Computed values

PET-MAD-S 1.6 (machine-learned potential) gives Au1 Cs1 F6 Rb1 (Cm, #8) (+2% (010) biaxial strain) (remark: without LO-TO splitting) a highest phonon wavenumber at q = 0 (without LO–TO splitting) of 578 cm-1.

PBEsol predicts that kesterite Ag2ZnGeS4 (remark: without LO-TO splitting) has a highest phonon wavenumber at q = 0 (without LO–TO splitting) of 363 cm-1.

r2SCAN predicts that As2 Ga1 N2 Sb3 (Amm2, #38) (remark: without LO-TO splitting) has a highest phonon wavenumber at q = 0 (without LO–TO splitting) of 487 cm-1.

r²SCAN+D3(BJ) predicts that Br1 S2 Sb2 Sc1 Se2 (C2/m, #12) (+1% [010] uniaxial strain) (remark: without LO-TO splitting) has a highest phonon wavenumber at q = 0 (without LO–TO splitting) of 293 cm-1.

PBEsol gives F3 Mg1 Tl1 (Pm-3m, #221) (at 2 gigapascals) (remark: without LO-TO splitting) a highest phonon wavenumber at q = 0 (without LO–TO splitting) of 418 cm-1.

PET-MAD-S 1.6+D3(BJ) (machine-learned potential) gives Ag1 F6 K1 (R-3m, #166) (remark: without LO-TO splitting) a highest phonon wavenumber at q = 0 (without LO–TO splitting) of 609 cm-1.

r2SCAN gives Cl2 F2 Pb1 Rb2 (I4/mmm, #139) (cell parameters taken from Cs2PbF2Cl2) (remark: without LO-TO splitting) a highest phonon wavenumber at q = 0 (without LO–TO splitting) of 184 cm-1.

PBEsol predicts that Mn3Pb (P63/mmc) (remark: without LO-TO splitting) has a highest phonon wavenumber at q = 0 (without LO–TO splitting) of 253 cm-1.

HSE06 predicts that As1 P1 Rh3 (I212121, #24) (+2.4% (100) biaxial strain) (remark: without LO-TO splitting) has a highest phonon wavenumber at q = 0 (without LO–TO splitting) of 378 cm-1.

r2SCAN predicts that Ca2 N2 Sr1 (P-3m1, #164) (remark: without LO-TO splitting) has a highest phonon wavenumber at q = 0 (without LO–TO splitting) of 407 cm-1.

PBEsol predicts that V4Cr (I4/m) (remark: without LO-TO splitting) has a highest phonon wavenumber at q = 0 (without LO–TO splitting) of 283 cm-1.

PBEsol gives Ba2 O3 Sr1 (Immm, #71) (remark: without LO-TO splitting) a highest phonon wavenumber at q = 0 (without LO–TO splitting) of 323 cm-1.

GFN1-xTB (tight binding) predicts that Pb5 Se4 Te1 (R-3m, #166) (at 2 gigapascals) (remark: without LO-TO splitting) has a highest phonon wavenumber at q = 0 (without LO–TO splitting) of 195 cm-1.

r2SCAN gives Al3 Pd2 Sr1 (P6/mmm, #191) (remark: without LO-TO splitting) a highest phonon wavenumber at q = 0 (without LO–TO splitting) of 375 cm-1.

HSE06 gives TaNb4 (R-3m) (on the lattice of TaMo4) (remark: without LO-TO splitting) a highest phonon wavenumber at q = 0 (without LO–TO splitting) of 239 cm-1.

MACE-MPA-0 (machine-learned potential) predicts that Cs3 Li3 Sb2 (R-3m, #166) (remark: without LO-TO splitting) has a highest phonon wavenumber at q = 0 (without LO–TO splitting) of 466 cm-1.

HSE06 gives Cr1 V7 (I4/mmm, #139) (remark: without LO-TO splitting) a highest phonon wavenumber at q = 0 (without LO–TO splitting) of 284 cm-1.

r2SCAN gives Hf1 O3 Sr1 (Cmcm, #63) (+1.5% (010) biaxial strain) (remark: without LO-TO splitting) a highest phonon wavenumber at q = 0 (without LO–TO splitting) of 810 cm-1.

r2SCAN predicts that F1 H1 O1 Zn1 (Pmn21, #31) (remark: without LO-TO splitting) has a highest phonon wavenumber at q = 0 (without LO–TO splitting) of 3535 cm-1.

r2SCAN gives Fe4 Sn3 (I4/mmm, #139) (remark: without LO-TO splitting) a highest phonon wavenumber at q = 0 (without LO–TO splitting) of 240 cm-1.

PBEsol gives Cd4 S1 Se1 Te3 Zn1 (Cm, #8) (remark: without LO-TO splitting) a highest phonon wavenumber at q = 0 (without LO–TO splitting) of 261 cm-1.

PBEsol predicts that Al1 Ga2 Ni2 (P-3m1, #164) (-0.5% (0001) biaxial strain) (remark: without LO-TO splitting) has a highest phonon wavenumber at q = 0 (without LO–TO splitting) of 369 cm-1.

r²SCAN+rVV10 gives Pt1 S2 Te2 Ti1 (P3m1, #156) (cell parameters taken from SnPtS2Te2) (remark: doubtful: it relaxed to a cell whose proportions differ from the given one's by over 8%; without LO-TO splitting) a highest phonon wavenumber at q = 0 (without LO–TO splitting) of 279 cm-1.

SOGGA11 gives NbAs (I41md) (+1.2% biaxial strain in the (100) plane) (remark: without LO-TO splitting) a highest phonon wavenumber at q = 0 (without LO–TO splitting) of 253 cm-1. Measurements on NbAs (I41md) find a highest zone-centre phonon of 268 cm⁻¹ (at room temperature, by Raman spectroscopy, on a single crystal).

CAM-B3LYP predicts that wolframite InNbO4 (remark: without LO-TO splitting) has a highest phonon wavenumber at q = 0 (without LO–TO splitting) of 839 cm-1. Measurements on it find a highest zone-centre phonon of 817 cm⁻¹ (powder, Raman spectroscopy).

PBEsol predicts that Ge1 Mg2 O4 Zn1 (Pmm2, #25) (remark: without LO-TO splitting) has a highest phonon wavenumber at q = 0 (without LO–TO splitting) of 551 cm-1.

PET-OMat-S (machine-learned potential) predicts that K1 Rb1 Se1 (P4/nmm, #129) (remark: without LO-TO splitting) has a highest phonon wavenumber at q = 0 (without LO–TO splitting) of 145 cm-1.

HSEsol gives Al1 Ba1 Cu2 (R-3m, #166) (+2.25% [0001] uniaxial strain) (remark: without LO-TO splitting) a highest phonon wavenumber at q = 0 (without LO–TO splitting) of 311 cm-1.

r2SCAN gives Ag1 Al1 S2 (P3m1, #156) (remark: without LO-TO splitting) a highest phonon wavenumber at q = 0 (without LO–TO splitting) of 445 cm-1.

MACE-MPA-0 (machine-learned potential) gives Os2S5 (C2/m) (remark: without LO-TO splitting) a highest phonon wavenumber at q = 0 (without LO–TO splitting) of 459 cm-1.

PET-OMAD-S+D3(BJ) (machine-learned potential) gives CsKRb2Te2 (P-3m1) (remark: without LO-TO splitting) a highest phonon wavenumber at q = 0 (without LO–TO splitting) of 120 cm-1.

r2SCAN gives Br1 Cl1 F4 Hf1 K2 (Cm, #8) (at 6 gigapascals) (remark: without LO-TO splitting) a highest phonon wavenumber at q = 0 (without LO–TO splitting) of 593 cm-1.